First-principles data

Compound & Space group & measured & Method & Mean atomic volume [Å^3/atom] \\
\hline
YAuIn & P-62m, no. 189 & volume = 22.24 Å³/atom (diffraction) & PET-OMat-S (machine-learned potential) & 23.2 \\